DFT results

According to GGA-PBEsol, Sn2CaSe3 [P-3m1, #164] has a cell volume per atom of 26.4 A^3/atom. According to PET-OMAD-S (machine-learned potential), AlBa [Pm-3m, #221] has a cell volume per atom of 33.6 A^3/atom. According to GGA-PBEsol, CaF2-type Ga2Pt (+1% uniaxial strain parallel to [001]) has a cell volume per atom of 17.3 A^3/atom. As measured, unstrained Ga2Pt (Fm-3m) has a volume of 17.21 Å³/atom (diffraction). At the PET-OMat-S (machine-learned potential) level, V2RuTiN4 [P3m1, #156] shows a cell volume per atom of 10.7 A^3/atom.